LDA gives a (010)-oriented Y2O3 surface (space group Pbcn) (slab thickness = 8.7 Å) an ionization potential (IP) of 5.45 eV. PBE0 predicts that a 2D form of NbMoReS6 (space group Cm) (N = 2 layers) (remark: doubtful) has an ionization potential (IP) of 6.10 eV. vdW-DF-cx gives a 2D form of Ge2SSe (space group P2_1/m) (1 monolayer) an ionization potential (IP) of 4.69 eV. In the lab, Ge2SSe (alloy, Pnma) shows an ionisation energy of 5.6 eV (XPS). HSE06@PBE gives a (001)-oriented alpha-cristobalite SiO2 surface (space group P4_12_12) (slab thickness = 12.4 Å) an ionization potential (IP) of 9.50 eV. In the lab, SiO2 (amorphous) shows an ionisation energy of 9.4 eV.